DFT results

We ran HSE06 on the NiO4V(0 0 1) surface in C2/m (d_slab = 12.0 Å) and found that its largest on-site spin moment is 1.031 μ_B.

When the (11-20) surface of CoNi in P-6m2 (6.1 Å film) is calculated with LDA, the DOS near E_F (about ±0.2 eV) is 1.492 states/eV per atom, the spin polarization P close to the Fermi level is -77.05 % and the largest on-site spin moment is 1.844 μ_B.

We ran optB88-vdW on Cu incorporated on the Hg sublattice in CdHgOSe in Pca2_1 (1 in every 8 substituted) and found that its DOS near E_F (about ±0.4 eV) is 0.266 states/eV per atom.

We ran vdW-DF2 on BaGaZn in Pnma (remark: doubtful: it includes the strain energy of another functional's geometry) and found that its formation energy per atom is -0.34 eV per atom.

When the (100) surface of B11 TiAu in P4/nmm (9.9 Å film) is calculated with MS-B86bl (remark: doubtful: it includes the strain energy of another functional's geometry), the specific surface energy is 1.96 J/m2.

When neutral Cu on the Al site in AlCu2GaTe4 in I-42m (periodic cell with 32 atoms) is calculated with HSE06, the calculated maximum gap around the Fermi energy is 0.835 eV and the calculated energy gap between occupied and unoccupied states is 0.000 eV. In experiments on AlCu2GaTe4 (alloy, I-42d), the band gap is 1.45 eV (nanostructure).

When the (10-10) surface of CrPdP in P-62m (5.5 Å film) is calculated with HSE06, the net magnetization is 1.15 μB/atom.

When a neutral Ge-site vacancy (site 2 of 2) in Ge2HfO8Ti in P2 (periodic cell with 24 atoms) is calculated with HSE06, the calculated maximum gap around the Fermi energy is 1.661 eV, the calculated energy gap between occupied and unoccupied states is 1.279 eV, the total spin magnetic moment of the cell is 4 μ_B and the largest on-site spin moment is 0.808 μ_B.

When CsO8P2Ta in C2/m is calculated with r2SCAN, the cell length a is 8.741 Å, the unit-cell edge length b is 5.245 Å and the lattice parameter c is 8.884 Å.

We ran HSE06 on Pd2Pt3Te in C2/m and found that its calculated E_gap is 0.00 eV.

When the (010) surface of Cs2In2As2O in C2/m (8.7 Å film) is calculated with AM05, the ionisation energy is 3.43 eV.

We ran PBEsol+DMFT on Fe incorporated on the Pt sublattice (site 1 of 3) in monoclinic Pt3Si (16.7% Fe doping) and found that its largest persistent d-electron local moment in the paramagnet is 1.878 μ_B and its instantaneous d-shell moment (maximum over sites) is 2.336 μ_B.

We ran LDA on a neutral C-site vacancy in C2Hf8N3 in C2/m (26-atom cell, chemical potentials of the pure elements) (remark: doubtful: it includes the strain energy of another functional's geometry) and found that its E_form is 2.09 eV.

When Al2La3Mg in P-3m1 is calculated with HSE06, the calculated E_gap is 0.00 eV.

When I5In2Tl3 in C2/m is calculated with PET-OMat-S (machine-learned potential), the formation energy per atom is -0.71 eV per atom.

When Ti5Al2C3 in R-3m is calculated with optB88-vdW, the DOS near E_F (about ±0.4 eV) is 0.360 states/eV per atom.

When neutral In on the Cu site (site 1 of 4) in Cu8In3Sn in P3m1 (36-atom cell, chemical potentials of the pure elements) is calculated with PET-OMat-S (machine-learned potential), the E_form is 0.74 eV.

When the (110) surface of NaBi3O4Br2 in Amm2 (3.9 Å film) is calculated with r2SCAN+D4, the ionisation energy is 5.94 eV.

When the Pd3Se4(0 0 1) surface in C2/m (d_slab = 11.1 Å) is calculated with rMS-RPBEl (remark: doubtful: it includes the strain energy of another functional's geometry), the specific surface energy is 0.74 J/m2.

When the scheelite-type IO4Rb(0 0 1) surface (d_slab = 6.5 Å) is calculated with HSE06, the nearest-neighbor distance averaged over all atoms is 1.965 Å, the slab thickness between the outermost nuclei is 5.154 Å and the shortest interatomic distance is 1.756 Å.

We ran HISS on a neutral Pb-site vacancy in a sheet of F4In2Pb (periodic cell with 28 atoms) and found that its calculated maximum gap around the Fermi energy is 1.698 eV, its calculated energy gap between occupied and unoccupied states is 0.663 eV, its total spin magnetic moment of the cell is 0.000 μ_B and its largest on-site spin moment is 0.210 μ_B.

When a (010) slab of Ag5Au6Sn (film thickness ca. 9 Å, Miller–Bravais indices {11-20} in the hexagonal parent, Pd substitution at the outermost Ag positions) is calculated with PBEsol, the electron work function is 5.00 eV.

We ran PBEsol on a (100) slab of Hf2Si2Ta (around 14 Å in thickness, indices relative to the ordered structure's axes, outermost Hf exchanged for Ti) and found that its DOS near E_F (about ±0.2 eV) is 0.742 states/eV per atom, its spin polarization P close to the Fermi level is 2.32 % and its largest on-site spin moment is 0.100 μ_B.

We ran HSE06+D3(BJ) on a neutral Se-site vacancy in AsClSe in C2/m (36-atom cell, chemical potentials of the pure elements) (remark: doubtful: it includes the strain energy of another functional's geometry) and found that its E_form is 1.10 eV.

We ran r2SCAN on the LuO3V perovskite(0 0 1) surface (d_slab = 7.7 Å) and found that its nearest-neighbor distance averaged over all atoms is 2.001 Å, its slab thickness between the outermost nuclei is 6.751 Å and its shortest interatomic distance is 1.877 Å.

We ran r2SCAN on the neutral Al self-interstitial in Ag3Al5 in P2/m (periodic cell with 32 atoms) and found that its largest displacement magnitude among host-lattice atoms is 0.759 Å.

When Ru incorporated on the Nb sublattice in ilmenite-type LiNbO3 (1 in every 8 substituted) is calculated with r2SCAN+D3(BJ)-ATM, the total spin magnetic moment of the cell is 3 μ_B and the largest on-site spin moment is 1.659 μ_B.

When a (10-11) slab of CoPt4 (approx. thickness: 7 Å, orientation: {733} (parent cubic basis)) is calculated with mBEEF, the DOS near E_F (about ±0.2 eV) is 1.338 states/eV per atom, the spin polarization P close to the Fermi level is -15.82 % and the largest on-site spin moment is 2.197 μ_B.

We ran r2SCAN+SOC on neutral Pt on the Sc site in Ga5PtSc3 in P-62m (periodic cell with 27 atoms) and found that its DOS near E_F (about ±0.4 eV) is 0.347 states/eV per atom.

When the (110) surface of Fe2CoAl in F-43m (6.0 Å film) is calculated with HSE06 (remark: doubtful: it includes the strain energy of another functional's geometry), the specific surface energy is 1.66 J/m2.

We ran r2SCAN on In incorporated on the Hg sublattice in CdHgSe4Zn2 in Pmm2 (1 in every 4 substituted) and found that its cell length a is 4.178 Å, its unit-cell edge length b is 8.339 Å, its lattice parameter c is 5.994 Å, its mean dopant–neighbour distance over the 4 closest atoms is 2.640 Å and its volume change per atom is 1.270 %.

We ran MACE-MPA-0 (machine-learned potential) on Co2RhAg2Al5 in Amm2 (remark: doubtful: it relaxed to a cell whose proportions differ from the given one's by over 8%) and found that its formation energy per atom is -0.44 eV per atom.